When cubic Li4Nb3Ti (Im-3m) is calculated with GGA-PBE (remark: without LO-TO splitting), the maximum zone-center phonon frequency (no LO-TO splitting) is 499 cm^-1.
We ran DFT-LDA on cubic cupric chromite (remark: doubtful: it includes the strain energy of another functional's geometry) and found that its enthalpy of formation is -1.87 eV/atom. Measurements on CuCr2O4 (I41/amd) find a formation enthalpy of -1293 kJ/mol (298 K).
When CdSc2S4 (I-4) is calculated with DFT-LDA, the average volume per atom is 24.1 A^3/atom.
When Cu2PbO2 (C2/c) (-0.75% biaxial strain in the (010) plane) is calculated with DFT-LDA, the electron band mass is 0.38 mₑ.
We ran PBE+U on Li-aegirine (FeLiO6Si2) (C2/c) and found that its average volume per atom is 10.8 A^3/atom. When it is measured, the volume is 10.40 Å³/atom (diffraction).
When orthorhombic manganese silicon nitride (MnSiN2) (Pna21) is calculated with mBJ, the magnetic moment is 0.00 μB/atom.
We ran rev-vdW-DF2 on monoclinic O3PSn (C2/m) and found that its theoretical band gap Eg is 1.90 eV.
When tetragonal ordered Sn0.25Si0.75 (P-4m2) is calculated with GGA-PBEsol, the C44 is 56.21 GPa.
When an isolated sheet of AsClMgZn is calculated with HSE (remark: doubtful), the IP is 5.12 eV.
When ZrSnS2Se2 (P3m1) is calculated with r²SCAN, the direction-averaged hole mass mh (harmonic mean) is 0.353 mₑ.
We ran GGA-PBEsol on trigonal In2LaO6Y (P3m1) and found that its average volume per atom is 13.3 A^3/atom.
When tetragonal AgCuIn4 (I422) (+3% [001] uniaxial strain, lateral dimensions fixed) is calculated with PET-MAD-S 1.6 (machine-learned potential), the min. optical phonon freq. at Γ (imag. as negative) is 49.24 cm^-1.